{"formula": "Y6AgBi2", "sg": "P-62m", "xc": "r²SCAN", "average volume per atom [Å³ per atom]": 29}
{"formula": "Li3CuAl4Si8O24", "sg": "P2", "xc": "r²SCAN", "average volume per atom [Å³ per atom]": 10}
{"formula": "T2-MgAl2C2", "sg": "P-3m1", "xc": "r²SCAN+rVV10", "average volume per atom [Å³ per atom]": 11, "experimental value": "volume 11.49 Å³/atom (298 K, diffraction)"}
{"formula": "TaN2H", "sg": "R3m", "xc": "r²SCAN+rVV10", "average volume per atom [Å³ per atom]": 11}
{"formula": "ringwoodite (Mg2SiO4)", "xc": "HSEsol", "average volume per atom [Å³ per atom]": 9, "experimental value": "volume 9.36 Å³/atom (diffraction)"}
{"formula": "Mg15GaSi15BAs32", "sg": "P1", "xc": "r²SCANh", "average volume per atom [Å³ per atom]": 23}
{"formula": "Ga3Al2O6(AsO4)", "sg": "R-3", "xc": "r²SCAN", "average volume per atom [Å³ per atom]": 10}
{"formula": "HfVO4", "sg": "Cmmm", "xc": "r²SCAN", "average volume per atom [Å³ per atom]": 11}